First-principles data

| Compound | Symmetry | measured | Method | Result |
|---|---|---|---|---|
| CsZrBr3 | P-6m2 | - | r²SCAN+rVV10 | net magnetic moment 0.0 μB per atom |
| CsBaNiO$_{3}$ | P2$_{1}$/m, No. 11 | - | r²SCAN+U | volume 20 Å³ per atom |
| FeCr(BO$_{3}$)$_{2}$ | R32, No. 155 | - | r²SCAN+rVV10 | net magnetic moment 0.0 μB per atom |
| MnFeAs | P-62m, No. 189 | volume 13.38 Å³/atom (diffraction) | DFT (PBE) | volume 13 Å³ per atom |
| ScVC$_{2}$ | P6$_{3}$/mmc, No. 194 | - | DFT (r2SCAN) | bulk modulus 214 GPa |
| Ag$_{2}$ZnI$_{4}$ (silver tetraiodozincate) | I-4, No. 82 | - | DFT (PBE) | volume 37 Å³ per atom |
| Hg$_{4}$TeI$_{2}$ | C2, No. 5 | - | rev-vdW-DF2 | formation energy -0.1 eV per atom |
| Ag2Ni2TiO5 | Pm | - | r²SCAN+U | lead of parallel spins over the best other order -11 meV per magnetic atom |